Simulation summary

Calculations on orthorhombic BaO3 (space group Aea2) with HSE06 hybrid DFT (remark: doubtful: two programs disagree under PBEsol) yield a cell length a of 6.028 angstrom. With r2SCAN meta-GGA, we obtain for hexagonal Ta2WMoP4 (space group P-6m2) a cell length a of 3.272 angstrom and a unit-cell edge length c of 13.01 angstrom. Calculations on Rh substituting for Cu in B2 PdCu (space group Pm-3m) (1 in 16) with r2SCAN meta-GGA yield a cell length a of 2.991 angstrom, a ⟨d⟩ from the doped site to its 8 NNs of 2.628 angstrom and a volume change per atom of 0.731 %. With r2SCAN meta-GGA, we obtain for monoclinic Y5Ga4 (space group C2/m) a cell length a of 10.90 angstrom, a b lattice parameter of 4.419 angstrom, a unit-cell edge length c of 10.02 angstrom, a density of 5.386 g/cm³, a mean NN distance of 2.833 angstrom and an interaxial angle β in the conventional cell of 112.4 deg. Calculations on a Mo_Ag center in orthorhombic AgC2N3 (space group Pnma) (1 out of 8) with r2SCAN meta-GGA yield a cell length a of 15.73 angstrom, a b lattice parameter of 3.528 angstrom, a unit-cell edge length c of 6.457 angstrom, a ⟨d⟩ from the doped site to its 2 NNs of 2.091 angstrom and a volume change per atom of 1.619 %. With HSE06 hybrid DFT, we obtain for tetragonal CsBr2F (space group P4/mmm) a cell length a of 4.326 angstrom, a unit-cell edge length c of 7.352 angstrom, a density of 3.762 g/cm³, a mean NN distance of 2.560 angstrom and a mean separation ⟨d⟩ between bromine and its 2 closest neighbors of 2.422 angstrom. Calculations on 4H(b)-TaSe2 with r²SCAN+D3(BJ) yield a cell length a of 3.466 angstrom and a unit-cell edge length c of 25.23 angstrom. Experimentally, TaSe2 (P63/mmc) has a = 3.455, c = 25.149 Å (diffraction). Calculations on tetragonal NbW2CrN2 (space group P4mm) with DFT (PBEsol) yield a cell length a of 3.036 angstrom, a unit-cell edge length c of 7.615 angstrom, a density of 12.79 g/cm³, a mean NN distance of 2.081 angstrom and a ⟨dNN⟩ for W of 2.075 angstrom. With r2SCAN meta-GGA, we obtain for YAuO2 (space group R-3m) a cell length a of 3.556 angstrom, a unit-cell edge length c of 18.08 angstrom, a density of 7.999 g/cm³, a mean NN distance of 2.085 angstrom and a minimum interatomic distance of 2.020 angstrom. Calculations on a Mn_Ni center in monoclinic Ni2Zr2Ge3 (space group P2_1/m) (1 out of 8) with r2SCAN meta-GGA yield a cell length a of 3.928 angstrom, a b lattice parameter of 6.592 angstrom, a unit-cell edge length c of 8.745 angstrom, a ⟨d⟩ from the doped site to its 10 NNs of 2.602 angstrom and a volume change per atom of 0.176 %. With r2SCAN meta-GGA, we obtain for an Y_Ca center in tetragonal Ca2RuIr3Si4 (space group P-4m2) (1 out of 8) a cell length a of 4.154 angstrom, a unit-cell edge length c of 9.699 angstrom, a ⟨d⟩ from the doped site to its 18 NNs of 3.226 angstrom and a volume change per atom of -0.159 %. Calculations on an Ag_Sr center in cubic Sr3CaSe4 (space group Pm-3m) (1 out of 12) with DFT (PBEsol) yield a cell length a of 6.092 angstrom, a ⟨d⟩ from the doped site to its 6 NNs of 2.936 angstrom and a volume change per atom of -1.911 %. With r2SCAN meta-GGA, we obtain for a S_N center in rhombohedral Ga2NAs (space group R3m) (1 out of 7) a cell length a of 3.691 angstrom, a unit-cell edge length c of 17.92 angstrom, a ⟨d⟩ from the doped site to its 4 NNs of 2.527 angstrom and a volume change per atom of 4.993 %. Calculations on rhombohedral Mg4Ag3 (space group R-3) with r2SCAN meta-GGA yield a cell length a of 12.44 angstrom and a unit-cell edge length c of 5.794 angstrom. Calculations on cubic Sc6In2O (space group Fm-3m) with r2SCAN meta-GGA yield a cell length a of 8.988 angstrom, a density of 4.714 g/cm³, a mean NN distance of 2.435 angstrom and a ⟨dNN⟩ for Sc of 2.222 angstrom. With r2SCAN meta-GGA, we obtain for α-cristobalite SiO2 a cell length a of 4.983 angstrom, a unit-cell edge length c of 6.923 angstrom, a density of 2.322 g/cm³, a mean NN distance of 1.612 angstrom and a minimum interatomic distance of 1.612 angstrom. Measurements on it find a = 4.96, c = 6.94 Å (α-cristobalite) and a density of 2.26 g/cm³ (cristobalite, X-ray density, phase in fly ash sintered at 1200 C, X-ray diffraction).